Compound	Space group	Functional	Remark	Average volume per atom [Å³/atom]	measured
cubic perovskite barium zirconate	-	DFT (LDA)	-	14.3	volume 14.73 Å³/atom (diffraction)
orthorhombic MoI<sub>2</sub> (molybdenum diiodide)	Cmce	DFT (r2SCAN)	-	38.0	volume 34.64 Å³/atom (diffraction)
orthorhombic HgCl<sub>2</sub> (mercury(II) chloride)	Pnma	revTPSS	it relaxed far from the starting structure	37.5	volume 27.37 Å³/atom (diffraction)
γ-TiAl	P4/mmm	rVV10	-	16.2	-
tetragonal Sr<sub>2</sub>CuO<sub>2</sub>Cl<sub>2</sub> (strontium copper oxychloride)	I4/mmm	hybrid DFT (HSE06)	-	17.9	volume 17.63 Å³/atom (diffraction)
hexagonal Os (osmium)	P6<sub>3</sub>/mmc	HSEsol	-	13.6	volume 13.98 Å³/atom (diffraction)
monoclinic GdK<sub>3</sub>F<sub>6</sub>	P2<sub>1</sub>/c	DFT (PBE)	-	19.9	-
hexagonal Ba<sub>4</sub>Ge<sub>3</sub>S<sub>9</sub>Cl<sub>2</sub>	P6<sub>3</sub>	optB86b-vdW	-	27.6	volume 27.96 Å³/atom (293 K, diffraction)
NbFeSb	F-43m	HSEsol	-	16.6	-
monoclinic SnTl<sub>2</sub>S<sub>3</sub>	C2/m	RPBE	-	39.2	volume 27.15 Å³/atom (diffraction)
tetragonal barium carbide	-	revPBE	-	24.0	-
tetragonal Zn<sub>3</sub>As<sub>2</sub> (zinc arsenide)	P4<sub>2</sub>/nmc	hybrid DFT (HSE06)	-	21.0	volume 20.33 Å³/atom (diffraction)